Calculations on cubic Fe4NbMg in F-43m, No. 216 with r²SCAN yield a largest atomic moment of 2.35 μB, a magnetisation of 1.03 T and a size of the spin polarisation at Fermi level of 41 %.
With r2SCAN+rVV10, we obtain for monoclinic ZnAg3F6 in P2_1/c, No. 14 a largest atomic moment of 0.50 μB, a magnetisation of 0.00 T and a lead of parallel spins over the best other order of -3 meV per magnetic atom.
With r2SCAN+rVV10, we obtain for cubic Ho3CBi in Pm-3m, No. 221 a shear modulus of 59 GPa and a Young's modulus of 145 GPa.
Calculations on orthorhombic Hf4SiC2 in Cmcm, No. 63 with r2SCAN+rVV10 yield a volume of 15.3 Å³/atom.
When Pd3SrO4 (Pm-3n) is measured, the band gap is 0.22 eV (cubic NaPt3O4-type, ceramic, transport measurements). With HSE06, we obtain for cubic Pd3SrO4 in Pm-3n, No. 223 a calculated least direct gap of 0.31 eV.
With r2SCAN+rVV10, we obtain for orthorhombic Zr2Ca3O7 in Cmc2_1, No. 36 a calculated band gap of 4.56 eV.
Calculations on a (100)-oriented orthorhombic Ti2ZrS surface in Cmcm, No. 63 with r²SCAN yield a surface energy of 1.92 J/m2.
With r²SCAN, we obtain for the (310) surface of SrLa4Pt4 in I4/m a work function of 2.90 eV.
With derived from HSE06, and from the study of doping limits (r2SCAN+rVV10, against HSE06's band edges), we obtain for cubic TiCu3LiTe4 in P-43m, No. 215 a span between the two doping limits of 0.51 eV.
Calculations on rhombohedral NiGeB2O6 in R-3, No. 148 with r2SCAN+U yield a volume of 8.6 Å³/atom.
With r2SCAN+rVV10, we obtain for hexagonal Nb3Sr5O12F in P6_3/m, No. 176 a volume of 16.4 Å³/atom.
With r²SCAN, we obtain for TiNb2Mo in Immm a bulk modulus of 173 GPa.
Calculations on monoclinic Pt4SrP6 in C2/c, No. 15 with r2SCAN+rVV10 yield a shear modulus of 79 GPa and a Young's modulus of 204 GPa.
With evGW0 from r2SCAN, we obtain for orthorhombic AgLaSrS3 in Pnma, No. 62 a least direct gap by evGW0 of 3.67 eV.
Calculations on trigonal HfMgCl6 in P-31c, No. 163 with a hybrid's calculation of manganese's light (HSE06 ΔSCF on r2SCAN+U's structure, scaled to measurement) yield an energy of Mn²⁺'s emission of 1.864 eV.
With r²SCAN, we obtain for monoclinic NbTi5C3 in C2/m, No. 12 a bulk modulus of 146 GPa.
Calculations on orthorhombic InAgK in Cmcm, No. 63 with r²SCAN yield a net moment of 0.00 μB/atom.
With r²SCAN, we obtain for orthorhombic Sr2LiSi3 in Fddd, No. 70 a mean energy of a set of vacancies of 1.31 eV.
With r²SCAN, we obtain for VMnB3 in Cmcm a density of 5.73 g/cm³, an energy above competing phases of -2 meV/atom, a cohesive energy of 5.97 eV/atom and a states at Fermi level of 0.33 per eV per atom.
With r²SCAN, we obtain for tetragonal AlCuNi6 in P4/mmm, No. 123 a density of 8.47 g/cm³, an energy above competing phases of 38 meV/atom, a cohesive energy of 4.60 eV/atom and a states at Fermi level of 0.68 per eV per atom.
When Ti2Se (Pnnm) is measured, the volume is 16.46 Å³/atom (diffraction). Calculations on α-Ti2Se with PBEsol yield a volume of 15.7 Å³/atom.
With r²SCAN, we obtain for triclinic V7HfSr32N32 in P1, No. 1 an energy of formation of -1.11 eV/atom.
With r2SCAN+rVV10, we obtain for Sr3RhSn3 in C2/m an energy of formation of -0.74 eV/atom.
With r²SCAN, we obtain for orthorhombic In3Sr7O2 in Cmmm, No. 65 a surface energy of the lowest termination of the easiest face of 0.48 J/m² and a work function of the lowest termination of the easiest face of 2.48 eV.
Calculations on orthorhombic CoSm2BaO5 in Immm, No. 71 with r2SCAN+U yield a shear modulus of 64 GPa and a Young's modulus of 165 GPa.
Calculations on tetragonal La2SbO2 in I4/mmm, No. 139 with r²SCAN yield a density of 6.21 g/cm³, an energy above competing phases of 17 meV/atom, a cohesive energy of 6.17 eV/atom and a states at Fermi level of 0.17 per eV per atom.
Calculations on a (112)-oriented tetragonal Pd4Se surface in P-42_1c, No. 114 with the study of adsorption in HSE06+D4 (starting from r2SCAN's structures) yield an adsorption energy of O by HSE06+D4 of 1.64 eV.
With r2SCAN+rVV10, we obtain for tetragonal PtSe in P4_2/mmc, No. 131 a bulk modulus of 123 GPa.
With r²SCAN, we obtain for a (111)-oriented cubic SnZr3O8 surface in P-43m, No. 215 (remark: with the H2O and NH3 split) an adsorption energy of H2O on a metal or metalloid ion less that of NH3 of -0.27 eV.
Calculations on Lu17Al6TcO36 in P1 with PBE0 yield a calculated band gap of 3.23 eV.
Calculations on the (211) surface of CaY2Ge4O12 in P4/nbm with r²SCAN (remark: perhaps lowered by a distortion) yield a surface energy of 1.29 J/m2.
Calculations on LiTiVO4 in Imma with r2SCAN+U+rVV10 yield a density of 3.88 g/cm³ and an energy above competing phases of 7 meV/atom.